Calculated properties

Compound, Space group, Method, Volume [Å³/atom], experimental value
calcium zinc nitride Ca2ZnN, "Cmcm, No. 63", r²SCAN, 20, -
Ba2TeCl2, Pnma, r²SCAN, 37, -
La2NCl, "R-3m, No. 166", r²SCAN, 22, -
aluminum thiophosphate, "P-42c, No. 112", r2SCAN+rVV10, 24, AlPS4 (P222): volume 23.99 Å³/atom (diffraction)